Calculated properties

Formula	experiment	Method	Calculated band gap [eV]
chalcopyrite MgSiAs₂	band gap = 1.83 eV	HSE06+D3	1.68